Simulation summary

Formula; Space group; System; Functional; Remark; Result; experiment
MgCdTe2; I-42d; -; GGA-PBEsol; -; "cell length a 6.460 Å; unit-cell parameter c 12.95 Å; density 4.815 g/cm³; average distance from each atom to its closest neighbor 2.793 Å; minimum interatomic distance 2.786 Å"; -
zirconium(III) nitride; I4/mmm; ε_biaxial = -3%, strain plane (001); GGA-PBE; -; "cell length a 3.153 Å; unit-cell parameter c 4.656 Å"; -
NbSiC2; P3m1; -; GGA-PBEsol; -; "cell length a 3.207 Å; unit-cell parameter c 16.36 Å"; -
silicon(IV) oxide; P1; aluminum dopant on a silicon site (site 1 of 4), 1/8 substitution; GGA-PBEsol; -; "cell length a 4.947 Å; lattice parameter b 7.156 Å; unit-cell parameter c 7.166 Å; average distance from the impurity site to the 4 nearest atoms 1.744 Å; volume change per atom 2.311 %"; -
chromous orthosilicate; Fdd2; germanium dopant on a silicon site, 1/4 substitution; GGA-PBE; -; "cell length a 5.798 Å; lattice parameter b 11.07 Å; unit-cell parameter c 10.04 Å; average distance from the impurity site to the 4 nearest atoms 1.773 Å; volume change per atom 1.911 %"; -
NbAlMo; P3m1; -; GGA-PBEsol; -; "cell length a 4.504 Å; unit-cell parameter c 2.738 Å; density 7.452 g/cm³; average distance from each atom to its closest neighbor 2.712 Å; minimum interatomic distance 2.699 Å"; -
WMoN2; P63/mmc; chlorine dopant on a nitrogen site, 1/16 substitution; r²SCAN; -; "cell length a 2.865 Å; unit-cell parameter c 11.65 Å; average distance from the impurity site to the 6 nearest atoms 2.360 Å; volume change per atom 3.183 %"; -
Si2CGe; P3m1; boron dopant on a carbon site (site 2 of 2), 12.5% B substitution; GGA-PBE; -; "cell length a 3.491 Å; unit-cell parameter c 11.95 Å; average distance from the impurity site to the 4 nearest atoms 2.062 Å; volume change per atom 1.034 %"; -
MoReS4; C2/m; -; PBE+D3(BJ); -; "cell length a 24.68 Å; lattice parameter b 3.115 Å; unit-cell parameter c 5.444 Å; density 6.674 g/cm³; average distance from each atom to its closest neighbor 2.387 Å; interaxial angle β in the conventional cell 102.6 °"; -
Pt5NiGe3Si; Amm2; -; GGA-PBEsol; -; "cell length a 7.360 Å; lattice parameter b 3.471 Å; unit-cell parameter c 11.93 Å"; -
Mo2S3Se; P3m1; -; PBE+D3(BJ); -; "cell length a 3.179 Å; unit-cell parameter c 12.22 Å"; -
indium monoantimonide; -; -; DFT-LDA; -; "cell length a 6.450 Å; density 5.855 g/cm³; average distance from each atom to its closest neighbor 2.793 Å; minimum interatomic distance 2.793 Å"; a = 6.48 Å (300 K), density 5.75 g/cm³ (zincblende, single crystal)
Ga2Al3As5; Cm; -; r²SCAN; -; "cell length a 6.951 Å; lattice parameter b 4.013 Å; unit-cell parameter c 16.54 Å"; -
Ag3Cd3Sn2; Pmm2; Ga substituting for Sn (12-fold site), 25% Ga; GGA-PBEsol; doubtful; "cell length a 4.712 Å; unit-cell parameter c 5.623 Å"; -
InAlO3; P63/mmc; -; GGA-PBE; -; "cell length a 3.287 Å; unit-cell parameter c 12.03 Å"; -
orthorhombic barium silicide; Pnma; nitrogen dopant on a silicon site (site 3 of 3), 1/16 substitution; GGA-PBE; -; "cell length a 9.109 Å; lattice parameter b 6.738 Å; unit-cell parameter c 11.47 Å; average distance from the impurity site to the 3 nearest atoms 1.901 Å; volume change per atom -0.890 %"; -
Sc4YAlN6; C2; carbon dopant on a nitrogen site (site 1 of 3), 4.17% C substitution; GGA-PBE; -; "cell length a 5.556 Å; lattice parameter b 9.633 Å; unit-cell parameter c 5.554 Å; average distance from the impurity site to the 6 nearest atoms 2.277 Å; volume change per atom 0.508 %"; -
PbSi2Ge3; I-4m2; -; GGA-PBE; -; "cell length a 4.124 Å; unit-cell parameter c 17.84 Å; density 5.266 g/cm³; average distance from each atom to its closest neighbor 2.505 Å; minimum interatomic distance 2.463 Å"; -
SnSi7; P-4m2; gallium dopant on a silicon site (site 3 of 4), 14.3% Ga substitution; r²SCAN; -; "cell length a 3.920 Å; unit-cell parameter c 11.52 Å; average distance from the impurity site to the 4 nearest atoms 2.440 Å"; -
ThGa2; I41/amd; under +1.6% of biaxial strain in the (001) plane; GGA-PBEsol; -; "cell length a 4.278 Å; unit-cell parameter c 14.44 Å"; unstrained ThGa2 (I41/amd): a = 4.237, c = 14.67 Å (diffraction)
Au2PdSn3; P-3m1; -; GGA-PBEsol; -; "cell length a 4.207 Å; unit-cell parameter c 16.75 Å"; -
WMo3S8; Imm2; iron dopant on a molybdenum site (site 1 of 2), 1/6 substitution; r2SCAN+D3(BJ); -; "cell length a 3.177 Å; lattice parameter b 24.55 Å; unit-cell parameter c 5.485 Å; average distance from the impurity site to the 6 nearest atoms 2.344 Å; volume change per atom -0.358 %"; -
Ga4AlP5; Cm; -; DFT-LDA; -; "cell length a 6.622 Å; lattice parameter b 3.824 Å; unit-cell parameter c 15.74 Å"; -
Cu3Sn; P63/mmc; -; GGA-PBE; -; "cell length a 5.604 Å; unit-cell parameter c 4.314 Å; density 8.755 g/cm³; average distance from each atom to its closest neighbor 2.655 Å; minimum interatomic distance 2.620 Å"; Cu3Sn (orthorhombic Cu3Ti type, Pmmn): density 8.9 g/cm³
CdI2-type magnesium dibromide; -; tellurium dopant on a bromine site, -0.5% biaxial strain in the (0001) plane, 1/18 doping; PBE+D3(BJ); -; "cell length a 3.795 Å; unit-cell parameter c 6.396 Å; average distance from the impurity site to the 3 nearest atoms 2.886 Å; volume change per atom 1.809 %"; -
AlGaS2Te; Imm2; -; r²SCAN; -; "cell length a 7.106 Å; lattice parameter b 7.129 Å; unit-cell parameter c 10.19 Å"; -
Sc5InN6; P2/m; S substituting for N (site 1 of 4), 1 in 12; GGA-PBE; -; "cell length a 5.638 Å; lattice parameter b 3.263 Å; unit-cell parameter c 7.990 Å; average distance from the impurity site to the 6 nearest atoms 2.467 Å; volume change per atom 4.319 %"; -
WN; P63mc; -; GGA-PBEsol; -; "cell length a 2.887 Å; unit-cell parameter c 6.409 Å; density 14.20 g/cm³; average distance from each atom to its closest neighbor 1.989 Å; minimum interatomic distance 1.989 Å"; WN (hexagonal, P-6m2): density 15940 kg/m³, or 15.94 g/cm³
zinc monoselenide; -; -; GGA-PBE; -; "cell length a 5.736 Å; density 5.081 g/cm³; average distance from each atom to its closest neighbor 2.484 Å; mean separation ⟨d⟩ between zinc and its 4 closest neighbors 2.484 Å"; a = 5.668 Å (300 K), density 5.27 g/cm³ (Irtran 4)
Hf4CN; Cmmm; vanadium dopant on a hafnium site (next to 1 C and 2 N), 12.5% V substitution; r²SCAN; -; "cell length a 7.348 Å; lattice parameter b 7.590 Å; unit-cell parameter c 3.249 Å; average distance from the impurity site to the 3 nearest atoms 2.108 Å; volume change per atom -3.960 %"; -
Au2AgSn; Cmcm; -; GGA-PBEsol; -; "cell length a 5.894 Å; lattice parameter b 10.25 Å; unit-cell parameter c 4.928 Å; density 13.85 g/cm³; average distance from each atom to its closest neighbor 2.866 Å; minimum interatomic distance 2.856 Å"; -
stannous sulfide; Pnma; -; GGA-PBEsol; -; "cell length a 11.12 Å; lattice parameter b 3.991 Å; unit-cell parameter c 4.220 Å; density 5.349 g/cm³; average distance from each atom to its closest neighbor 2.634 Å; minimum interatomic distance 2.634 Å"; a = 11.2, b = 3.987, c = 4.334 Å (diffraction, on the paper's own axes), density 5.16 g/cm³ (herzenbergite, measured specific gravity)